DFT results

formula  symmetry  case  experimental value  theory  remark  result
BiZn₃Sr₃As₂H₃  No. 146  at 10 GPa  -  HSE06  -  V/N 17.1 Å³/atom
Al₆Mn₃VNb₂  No. 44  -  -  MACE-MPA-0 (machine-learned potential)  -  incompressibility 145 GPa
ZnCa₄  No. 87  -  -  HSEsol  -  electronic DOS in a window of about ±0.2 eV centered on the Fermi energy 0.899 states/eV per atom
RbCs₃S₂  No. 115  -  -  PET-OMAD-S (machine-learned potential)  -  lowest optical-branch frequency at the BZ center (negative for an imaginary mode) 14.81 cm^-1; mean κ_lat (T = 300 K) 1.061 W/(m K); phonon thermal conductivity κ_ph in the plane normal to c at room temperature 1.079 W/(m K); c-axis κ_lat at room temperature 1.026 W/(m K); isotopically pure lattice thermal conductivity κ_pure at room temperature, averaged over x, y and z 1.062 W/(m K)
AuSbSe₂  No. 166  -  -  r2SCAN  -  V/N 30.5 Å³/atom
YSeF  No. 129  -  YSeF (Pnma): volume 21.28 Å³/atom (diffraction)  r2SCAN  -  V/N 21.2 Å³/atom
TeO₃  No. 167  at 2 GPa  -  r2SCAN  -  calculated smallest direct gap 2.076 eV
Ga₄GeSb₂Te  No. 121  -  -  PBEsol  -  stiffness matrix element C44 38.48 GPa; ν_H 0.252; longitudinal wave velocity of the polycrystalline aggregate 4.096 km s⁻¹; speed of sound (shear waves, polycrystal) 2.358 km s⁻¹; Debye temperature from elastic constants 258.5 K
Sr₂SSe  No. 123  -  -  LDA  -  V/N 27.5 Å³/atom
Ga₃NPAs  No. 44  on the lattice of Al3NPAs  -  PBEsol  without LO-TO splitting  highest optical phonon frequency at Γ 460 cm^-1
MoWCdSrO₈  No. 82  -  -  HSE06  without LO-TO splitting  highest optical phonon frequency at Γ 938 cm^-1
Bi₂RuLiO₆  No. 146  -  -  SevenNet-l3i5 (machine-learned potential)  not the ground state  stiffness matrix element C44 28.83 GPa; ν_H 0.244; longitudinal wave velocity of the polycrystalline aggregate 3.380 km s⁻¹; speed of sound (shear waves, polycrystal) 1.968 km s⁻¹; Debye temperature from elastic constants 275.3 K
CuAuIn4  P4/mmm  -  -  HSE06  -  V/N 22.5 Å³/atom
Cu₃AuO₂  No. 3  -  -  HSE06  -  calculated band gap 1.74 eV
Si  No. 12  -1% uniaxial strain along [100]  unstrained Si (Fd-3m): smallest direct gap 3.5 eV (approximate value)  HSE06  -  calculated smallest direct gap 1.096 eV
SnWNbP  No. 44  -  -  PET-OMat-S (machine-learned potential)  -  Voigt–Reuss–Hill shear modulus 62.98 GPa; modulus of elasticity (Hill average) 166.6 GPa; ν_H 0.322; longitudinal wave velocity of the polycrystalline aggregate 4.970 km s⁻¹; speed of sound (shear waves, polycrystal) 2.545 km s⁻¹; Debye temperature from elastic constants 322.6 K